Computed values

Crystal & Symmetry & Case & Method & Result & observed \\
\hline
tetragonal HgCdSTe & P4/mmm & - & DFT (PBEsol) & elastic constant C$_{33}$ 93.82 GPa; elastic constant C$_{44}$ 19.82 GPa & - \\
SiSn & R-3m & - & optB88-vdW & elastic constant C$_{33}$ 111.7 GPa; elastic constant C$_{44}$ 31.48 GPa & - \\
In2GaP3 & P3m1 & - & DFT (PBE) & elastic constant C$_{33}$ 129.7 GPa; elastic constant C$_{44}$ 31.50 GPa; Hill-averaged Poisson ratio 0.265; Vickers hardness H$_V$ from an empirical formula 5.340 GPa; v$_L$ (polycrystal) 5.001 km/s; transverse acoustic velocity v$_T$ in polycrystalline form 2.829 km/s & - \\
hexagonal TaN (tantalum mononitride) & P6$_3$/mmc & - & r2SCAN meta-GGA & elastic constant C$_{33}$ 688.8 GPa; elastic constant C$_{44}$ 232.0 GPa; Hill-averaged Poisson ratio 0.231; v$_L$ (polycrystal) 6.635 km/s; transverse acoustic velocity v$_T$ in polycrystalline form 3.923 km/s; elastic Debye temperature θ$_D$ 589.0 K & - \\
trigonal ordered In$_{0.5}$Al$_{0.5}$P & P3m1 & keeping the InAlAs$_2$ lattice & PBEsol+D3(BJ) & elastic constant C$_{33}$ 117.1 GPa; elastic constant C$_{44}$ 30.77 GPa; Hill-averaged Poisson ratio 0.199; v$_L$ (polycrystal) 5.356 km/s; transverse acoustic velocity v$_T$ in polycrystalline form 3.282 km/s; elastic Debye temperature θ$_D$ 368.3 K & - \\
rhombohedral AlInPSb & R3m & P = 3 GPa & DFT (PBEsol) & elastic constant C$_{33}$ 126.7 GPa; elastic constant C$_{44}$ 24.63 GPa; Hill-averaged Poisson ratio 0.320; v$_L$ (polycrystal) 4.865 km/s; transverse acoustic velocity v$_T$ in polycrystalline form 2.501 km/s; elastic Debye temperature θ$_D$ 281.5 K & - \\
rutile-type silicon dioxide & - & - & DFT (PBE) & elastic constant C$_{33}$ 691.5 GPa; elastic constant C$_{44}$ 229.0 GPa; Hill-averaged Poisson ratio 0.201; v$_L$ (polycrystal) 11.42 km/s; transverse acoustic velocity v$_T$ in polycrystalline form 6.984 km/s; elastic Debye temperature θ$_D$ 1146 K & C33 776 GPa (stishovite (rutile structure), 298 K), C44 252 GPa (stishovite (rutile structure), 298 K), Poisson's ratio 0.204 (ultrasonic sound velocities), longitudinal speed of sound 11.9 km/s (stishovite), transverse speed of sound 6.898 km/s (stishovite, 298 K, ultrasonic pulse), Debye temperature 1152 K (stishovite, 298 K) \\
calcite-type GaBO3 & R-3c & - & r2SCAN+rVV10 & elastic constant C$_{33}$ 302.3 GPa; elastic constant C$_{44}$ 96.70 GPa; Hill-averaged Poisson ratio 0.270; v$_L$ (polycrystal) 8.705 km/s; transverse acoustic velocity v$_T$ in polycrystalline form 4.887 km/s; elastic Debye temperature θ$_D$ 793.2 K & - \\
δ-gallium(II) selenide & - & - & PBE+D3(BJ) & elastic constant C$_{33}$ 36.23 GPa; elastic constant C$_{44}$ 9.60 GPa & - \\
tetragonal ordered Sc$_{0.5}$In$_{0.5}$N & P4/mmm & - & DFT (PBEsol) & elastic constant C$_{33}$ 308.2 GPa; elastic constant C$_{44}$ 127.9 GPa; Hill-averaged Poisson ratio 0.243; v$_L$ (polycrystal) 7.373 km/s; transverse acoustic velocity v$_T$ in polycrystalline form 4.296 km/s; elastic Debye temperature θ$_D$ 618.7 K & - \\
trigonal Mo$_3$NbS$_4$Se$_4$ & P3m1 & - & GFN1-xTB (tight binding) & elastic constant C$_{33}$ 92.40 GPa; elastic constant C$_{44}$ 4.51 GPa & - \\
rhombohedral GeIn$_2$STe$_3$ & R3m & - & DFT-LDA & elastic constant C$_{33}$ 49.33 GPa; elastic constant C$_{44}$ 19.10 GPa; Hill-averaged Poisson ratio 0.284 & - \\
CuInS2 & P63/mmc & - & r2SCAN+D4 & elastic constant C$_{33}$ 233.9 GPa; elastic constant C$_{44}$ 2.01 GPa; Hill-averaged Poisson ratio 0.406 & - \\
wurtzite gallium(III) phosphide & - & - & DFT-LDA & elastic constant C$_{33}$ 199.2 GPa; elastic constant C$_{44}$ 44.67 GPa & - \\
trigonal ordered In$_{0.5}$Ga$_{0.5}$N & P3m1 & - & DFT-LDA & elastic constant C$_{33}$ 318.3 GPa; elastic constant C$_{44}$ 59.12 GPa; Hill-averaged Poisson ratio 0.304; Vickers hardness H$_V$ from an empirical formula 10.73 GPa; v$_L$ (polycrystal) 6.139 km/s; transverse acoustic velocity v$_T$ in polycrystalline form 3.256 km/s & - \\
6H-zinc(II) sulfide & - & P63mc configuration 1 prior to optimization & DFT (PBEsol) & elastic constant C$_{33}$ 144.6 GPa; elastic constant C$_{44}$ 29.57 GPa & - \\
tetragonal Mg$_2$HgSeTe$_2$ & I$\bar{4}$m2 & keeping the HgCd$_2$SeTe$_2$ lattice & WC & elastic constant C$_{33}$ 49.65 GPa; elastic constant C$_{44}$ 16.15 GPa; Hill-averaged Poisson ratio 0.368; v$_L$ (polycrystal) 3.358 km/s; transverse acoustic velocity v$_T$ in polycrystalline form 1.533 km/s; elastic Debye temperature θ$_D$ 162.6 K & - \\
rhombohedral AlNaSSe & R3m & - & DFT-LDA & elastic constant C$_{33}$ 64.42 GPa; elastic constant C$_{44}$ 1.62 GPa; Hill-averaged Poisson ratio 0.406 & - \\
tetragonal PtK$_2$H$_4$ & I4/mmm & - & optB88-vdW & elastic constant C$_{33}$ 37.79 GPa; elastic constant C$_{44}$ 9.35 GPa; Hill-averaged Poisson ratio 0.289; v$_L$ (polycrystal) 2.888 km/s; transverse acoustic velocity v$_T$ in polycrystalline form 1.574 km/s; elastic Debye temperature θ$_D$ 200.0 K & - \\
tetragonal Al$_6$WTi & P4/mmm & - & r2SCAN meta-GGA & elastic constant C$_{33}$ 288.8 GPa; elastic constant C$_{44}$ 113.8 GPa; Hill-averaged Poisson ratio 0.192; v$_L$ (polycrystal) 7.185 km/s; transverse acoustic velocity v$_T$ in polycrystalline form 4.435 km/s; elastic Debye temperature θ$_D$ 588.9 K & - \\
α-zinc dichloride & - & - & DFT (PBE) & elastic constant C$_{33}$ 17.31 GPa; elastic constant C$_{44}$ 8.03 GPa; v$_L$ (polycrystal) 2.305 km/s; transverse acoustic velocity v$_T$ in polycrystalline form 1.384 km/s; elastic Debye temperature θ$_D$ 148.9 K & - \\
SrTi2HfO6 & P4/mmm & - & DFT (PBEsol) & elastic constant C$_{33}$ 386.9 GPa; elastic constant C$_{44}$ 36.41 GPa & - \\
rhombohedral ordered Ga$_{0.5}$Al$_{0.5}$Sb & R3m & - & DFT-LDA & elastic constant C$_{33}$ 112.3 GPa; elastic constant C$_{44}$ 29.49 GPa & - \\
CdI2-type hafnium disulphide & - & - & rev-vdW-DF2 & elastic constant C$_{33}$ 40.13 GPa; elastic constant C$_{44}$ 11.38 GPa; Hill-averaged Poisson ratio 0.213 & - \\
tetragonal Al$_2$Ru$_4$NbTi & P4/mmm & - & DFT (PBEsol) & elastic constant C$_{33}$ 387.8 GPa; elastic constant C$_{44}$ 110.7 GPa; Hill-averaged Poisson ratio 0.299; v$_L$ (polycrystal) 6.603 km/s; transverse acoustic velocity v$_T$ in polycrystalline form 3.536 km/s; elastic Debye temperature θ$_D$ 487.9 K & - \\
tetragonal NbHfC$_2$ & P4/mmm & - & DFT (PBE) & elastic constant C$_{33}$ 612.6 GPa; elastic constant C$_{44}$ 178.6 GPa; Hill-averaged Poisson ratio 0.201; v$_L$ (polycrystal) 7.222 km/s; transverse acoustic velocity v$_T$ in polycrystalline form 4.418 km/s; elastic Debye temperature θ$_D$ 636.9 K & - \\
LiNa2SbI6 & P4/m, tetragonal & - & DFT (PBE) & elastic constant C$_{33}$ 44.10 GPa; elastic constant C$_{44}$ 4.28 GPa; Hill-averaged Poisson ratio 0.351; v$_L$ (polycrystal) 2.194 km/s; transverse acoustic velocity v$_T$ in polycrystalline form 1.050 km/s; elastic Debye temperature θ$_D$ 102.9 K & - \\
AlN (aluminium nitride) & - & P = 10 GPa & PW91 & elastic constant C$_{33}$ 386.8 GPa; elastic constant C$_{44}$ 116.6 GPa & AlN (P63mc) at ambient pressure: C33 389 GPa; AlN (hexagonal, P63mc) at ambient pressure: C44 118 GPa (single crystal, 298 K) \\
rhombohedral ordered Sn$_{0.5}$Si$_{0.5}$C & R3m & - & PBE+D3 & elastic constant C$_{33}$ 353.5 GPa; elastic constant C$_{44}$ 62.83 GPa; Hill-averaged Poisson ratio 0.211; v$_L$ (polycrystal) 7.119 km/s; transverse acoustic velocity v$_T$ in polycrystalline form 4.306 km/s; elastic Debye temperature θ$_D$ 589.5 K & - \\
rhombohedral ordered Ge$_{0.7}$Si$_{0.3}$ & R3m & - & GFN1-xTB (tight binding) & elastic constant C$_{33}$ 132.5 GPa; elastic constant C$_{44}$ 33.51 GPa & - \\
wurtzite cadmium(II) selenide & P6$_3$mc & - & revPBE & elastic constant C$_{33}$ 69.59 GPa; elastic constant C$_{44}$ 12.90 GPa; Hill-averaged Poisson ratio 0.338; v$_L$ (polycrystal) 3.417 km/s; transverse acoustic velocity v$_T$ in polycrystalline form 1.690 km/s; elastic Debye temperature θ$_D$ 180.8 K & C33 83.6 GPa (hexagonal), C44 13.17 GPa (hexagonal, single crystal, constant electric field), Poisson's ratio 0.37, longitudinal speed of sound 3.68 km/s (polycrystal, 295 K, ultrasonic pulse-echo), transverse speed of sound 1.54 km/s (single crystal, 300 K, piezoelectrically active shear mode), Debye temperature 180 K \\
tetragonal KC & I4$_1$/acd & - & DFT-LDA & elastic constant C$_{33}$ 44.17 GPa; elastic constant C$_{44}$ 7.96 GPa; Hill-averaged Poisson ratio 0.337; v$_L$ (polycrystal) 4.712 km/s; transverse acoustic velocity v$_T$ in polycrystalline form 2.337 km/s; elastic Debye temperature θ$_D$ 269.9 K & - \\